DFT results

SnSi₅C₆ (P3m1, trigonal) | PET-OMAD-S+D3(BJ) (machine-learned potential) (remark: without LO-TO splitting) | highest phonon wavenumber at q = 0 (without LO–TO splitting) 921 cm-1
KNO₂ (Cm, monoclinic) | GGA-PBEsol (remark: without LO-TO splitting) | highest phonon wavenumber at q = 0 (without LO–TO splitting) 1332 cm-1
YIr₅ intermetallic (P6/mmm, hexagonal) | MACE-MPA-0 (machine-learned potential) | V/N 17.6 Å³ per atom
magnesium manganese telluride (MgMn₃Te₄) (P4̄m2, tetragonal) | GGA-PBE | magnetic moment per atom 0.00 μ_B/atom
ruthenium telluride (RuTe₂) (Pa3̄, cubic) | GGA-PBEsol | V/N 21.6 Å³ per atom [measured: volume 21.75 Å³/atom (diffraction)]
TiTaGe2Si2 (F222) | MACE-MPA-0 (machine-learned potential) | heat of formation -0.40 eV atom⁻¹
L12 YTl₃ | GGA-PBE | V/N 27.3 Å³ per atom [measured: volume 25.71 Å³/atom (diffraction)]
Co₄GeSi₃ (R3, rhombohedral), +1% (0001) biaxial strain | GGA-PBEsol | strain-induced change in total energy 2.741 meV atom⁻¹ | mean in-plane stress σ_∥ (positive = tensile) 4.018 GPa
GaBP₂ (R3m, rhombohedral), -4.5% (0001) biaxial strain | r²SCAN (remark: without LO-TO splitting) | highest phonon wavenumber at q = 0 (without LO–TO splitting) 736 cm-1
magnesium zinc oxide (MgZnO₂) (P3m1, trigonal), +1% (101̄0) biaxial strain | GGA-PBE | lowest optical phonon frequency at Γ (imaginary shown as negative) 128.4 cm-1 | ε_∞ (isotropic average) 3.781 | n_avg (long-wavelength limit, mean over directions) 1.945
strontium nickel molybdenum selenide (Sr₂NiMoSe₆) (Fm3̄m, cubic) | GGA-PBEsol | heat of formation -0.71 eV atom⁻¹
lead cadmium telluride (PbCdTe₂) (P6̄m2, hexagonal), P = 3 GPa | revTPSS | DOS near E_F (about ±0.2 eV) 0.471 states/eV per atom
Fe₂PtPd intermetallic (Cmmm, orthorhombic), P = 8 GPa | GGA-PBEsol | V/N 12.9 Å³ per atom
NaLaTi2O6 (P4/mmm) | MACE-MPA-0 (machine-learned potential) | C44 86.46 GPa | Poisson's ratio (Voigt–Reuss–Hill average) 0.284 | v_L (polycrystal) 8.029 km s⁻¹ | isotropic aggregate V_S 4.411 km s⁻¹ | elastic Debye temperature θ_D 640.1 K
rock-salt LaTe (Fm3̄m, cubic), -1.5% (110) biaxial strain | GGA-PBEsol | DOS near E_F (about ±0.2 eV) 0.655 states/eV per atom | ⟨v_F⟩ 6.657 10⁵ m/s | strain-induced change in total energy 4.524 meV atom⁻¹ | mean in-plane stress σ_∥ (positive = tensile) -1.531 GPa
NbOCl₃ (P4̄2₁m, tetragonal), +3.6% uniaxial strain parallel to [100] | r²SCAN+D3(BJ) | strain-induced change in total energy 0.718 meV atom⁻¹ | σ_uniaxial (tensile > 0) 0.380 GPa
Al₂MnNi intermetallic (P4/mmm, tetragonal), -3% (100) biaxial strain | GGA-PBE | lattice constant c 6.226 angstrom | calculated density 5.703 g cm⁻³ | avg. NN distance r_NN 2.498 angstrom | shortest Mn–X distance (X in the first shell) 2.564 angstrom | maximum distance from Mn to its first-shell neighbors 2.884 angstrom | ε_⊥ (normal to the (100) plane) 2.967 %
TaFePtNi intermetallic (P4mm, tetragonal) | LAK | DOS near E_F (about ±0.2 eV) 0.792 states/eV per atom | ⟨v_F⟩ 3.718 10⁵ m/s | spin polarization P close to the Fermi level -38.00 % | largest on-site spin moment 3.312 μB
α-Bi, ε_biax = -1.5% in the (0001) plane, all other strains zero | rSCAN | DOS near E_F (about ±0.2 eV) 0.081 states/eV per atom | strain-induced change in total energy 5.080 meV atom⁻¹ | mean in-plane stress σ_∥ (positive = tensile) -1.518 GPa
GaAl4As5 (Imm2) | LDA (remark: doubtful) | electron band mass 0.31 m_0
tin zinc oxide (SnZnO₂) (P4mm, tetragonal) | SevenNet-0 (machine-learned potential) (remark: doubtful: it includes the strain energy of another functional's geometry) | heat of formation -1.18 eV atom⁻¹
manganese hafnium titanium oxide (Mn₂HfTiO₆) (R3, rhombohedral) | SevenNet-l3i5 (machine-learned potential) | K_0 165 GPa
ZrHfGeN (R3m), +1.5% uniaxial strain along [0001] | PET-OMat-S (machine-learned potential) | strain-induced change in total energy 1.205 meV atom⁻¹ | σ_uniaxial (tensile > 0) 1.638 GPa
gallium indium arsenide (GaInAs₂) (C2/m, monoclinic), lattice parameters set to GaInSb₂ values | GGA-PBE | avg. NN distance r_NN 2.868 angstrom | average nearest-neighbor distance at the 8-coordinate As site 3.144 angstrom